Compound & Symmetry & lab value & Functional & Result \\
\hline
In2TeSeCl2 & Cm & - & DFT-HSE06 & calculated least direct gap 2.37 eV \\
HgI4 & Cmcm & - & r2SCAN+rVV10 & density 5.70 g/cm³; cohesive energy 1.44 eV/atom; states at Fermi level 0.18 per eV per atom \\
YSn4As5 & I4/m & - & linear response in r2SCAN & electron-phonon coupling λ 0.60 \\
rhombohedral Ba$_{4}$SbTe$_{2}$F$_{7}$ & R3m, No. 160 & - & HSE06 with spin-orbit coupling & spin splitting at the conduction edge in HSE06 36 meV; band gap with spin-orbit coupling in HSE06 1.15 eV; spin splitting at the valence edge in HSE06 133 meV; Rashba coefficient of the conduction edge in HSE06 0.90 eV Å; excess of the least direct gap over the band gap with spin-orbit coupling in HSE06 0.47 eV; valley splitting of the valence edge in HSE06 133 meV \\
Li2CaC6P & P3m1 & - & r2SCAN+rVV10 & density 2.15 g/cm³; energy above competing phases 34 meV/atom; cohesive energy 5.87 eV/atom; states at Fermi level 0.16 per eV per atom \\
monoclinic Na$_{2}$Sr$_{2}$PbO$_{5}$ & C2/m, No. 12 & - & DFT-r2SCAN & net moment 0.00 μB/atom \\
1T-RhTe$_{2}$ & - & RhTe2 (C2, Pa-3): superconducting temperature 1.51 K & isotropic Eliashberg theory in r2SCAN & superconducting temperature by isotropic Eliashberg theory in r2SCAN 4.0 K \\
monoclinic K$_{3}$ScCl$_{6}$ & P2$_{1}$/c, No. 14 & - & r2SCAN+rVV10 & energy of formation -2.44 eV/atom \\
orthorhombic CsLiZrTe$_{3}$ & Cmcm, No. 63 & - & DFT-r2SCAN & net moment 0.00 μB/atom \\
Mg5CuHg3 & P63/mcm & - & DFT-r2SCAN & share of sunlight that a flat surface absorbs 17 %; plasmonic quality −ε1/ε2 at 300 nm 2.20; reflectance at 300 nm 76 %; transmittance of daylight through a film 10 nm thick 20 %; contrast of the reflectance between polarisations at 300 nm 3 points; ratio of the second-greatest to the greatest of the three principal plasma energies 1 \\
hexagonal NaBeSb & P6$_{3}$/mmc, No. 194 & - & DFT-HSE06 & static permittivity 12.7 \\
monoclinic Ca$_{2}$BN$_{2}$(N$_{3}$) & C2/m, No. 12 & - & DD-r2SCANH & calculated band gap 5.29 eV \\
orthorhombic K$_{2}$AgVSe$_{4}$ & Fddd, No. 70 & - & r2SCAN, of the electrons alone, at long wavelengths & birefringence 0.337; refractive index 2.343 \\
tetragonal Rb$_{2}$InBrCl$_{2}$ & P4/nmm, No. 129 & - & optB86b-vdW & energy of formation -1.65 eV/atom \\
monoclinic TiS$_{3}$ & P2$_{1}$/m, No. 11 & - & r2SCAN+rVV10 & calculated Kane energy of the transition across the least direct gap 0.00 eV; calculated height of the onset of absorption above the band gap 0.56 eV \\
K2NiF4-type K$_{2}$MgF$_{4}$ & - & - & DFT-r2SCAN & change of the mean refractive index with pressure 4.08 10⁻³ per GPa; largest stress-optic coefficient 1.26 per TPa; largest acousto-optic figure of merit for longitudinal sound 0.53 10⁻¹⁵ s³/kg; largest Brillouin figure n⁷p²/ρv 23.9 10⁻⁹ m² s/kg \\
rhombohedral CsAu$_{2}$Zn & R$\bar{3}$m, No. 166 & - & r2SCAN+rVV10 & energy of formation -0.25 eV/atom \\
tetragonal KAgMgTe$_{2}$ & I$\bar{4}$m2, No. 119 & - & r2SCAN+rVV10 & density 4.68 g/cm³; energy above competing phases -11 meV/atom; cohesive energy 3.06 eV/atom \\
rhombohedral MgZnO$_{2}$ & R$\bar{3}$m, No. 166 & - & DFT-r2SCAN & density-of-states mass of the electrons 0.301 mₑ; electron mass in the lightest direction 0.30 mₑ; electron mass in the heaviest direction 0.31 mₑ; electrons' distance to the next band at their edge 4.03 eV; density-of-states mass of the holes 4.049 mₑ; hole mass in the lightest direction 2.005 mₑ \\
tetragonal Cu$_{2}$S & P4$_{3}$2$_{1}$2, No. 96 & volume 15.02 Å³/atom (diffraction) & a learned potential, at 300 K with vibrations, on a structure that the potential relaxed and DFT didn't & volume at 300 K with vibrations by a learned potential 14.99 Å³ per atom \\
monoclinic LiBr(ClO$_{2}$) & C2/m, No. 12 & - & r2SCAN+D4 & calculated least direct gap 1.86 eV \\
orthorhombic BaH$_{2}$ & Pnma, No. 62 & - & r2SCAN+rVV10 & calculated band gap 3.21 eV \\
matlockite (PbClF) & P4/nmm & - & DD-RSH-CAM with spin-orbit coupling & calculated excess of the least direct gap over the band gap by DD-RSH-CAM 0.11 eV \\
orthorhombic PN & Pnma, No. 62 & - & DFT-HSE06 & net moment 0.00 μB/atom \\
hexagonal Hf$_{3}$Mo$_{2}$Ga$_{3}$H & P6$_{3}$/mcm, No. 193 & - & PBEsol, quasi-harmonic to first order & mean linear thermal expansion at 300 K by PBEsol 9.8 10⁻⁶/K; mean linear thermal expansion from 300 to 1000 K by PBEsol 10.7 10⁻⁶/K; mean Grüneisen parameter at 300 K by PBEsol 1.96; thermal pressure coefficient at 300 K by PBEsol 4.88 MPa/K \\
rhombohedral Ag$_{3}$MoO$_{3}$F$_{3}$ & R3, No. 146 & - & DFT-r2SCAN & density 6.28 g/cm³; energy above competing phases -28 meV/atom; cohesive energy 4.12 eV/atom \\
tetragonal GaHf$_{2}$GeTe$_{2}$ & P$\bar{4}$m2, No. 115 & - & r2SCAN+rVV10 & volume 21.0 Å³/atom \\
SbTe & P-3m1 & - & rev-vdW-DF2 & density 6.37 g/cm³; energy above competing phases 2 meV/atom; states at Fermi level 0.02 per eV per atom \\
orthorhombic CaSiH & Cmcm, No. 63 & - & DFT-r2SCAN & energy of formation -0.48 eV/atom \\
CsIO3 & R3m & CsIO3 (cubic, Pm-3m): formation enthalpy -547 kJ/mol & DFT-r2SCAN & energy of formation -1.02 eV/atom \\
tetragonal Ba$_{2}$Ca$_{2}$Bi$_{2}$O & I4/mmm, No. 139 & - & r2SCAN+rVV10 & calculated band gap 0.65 eV \\
tetragonal La$_{2}$BeCO & I4mm, No. 107 & - & r2SCAN+rVV10 & volume 16.9 Å³/atom \\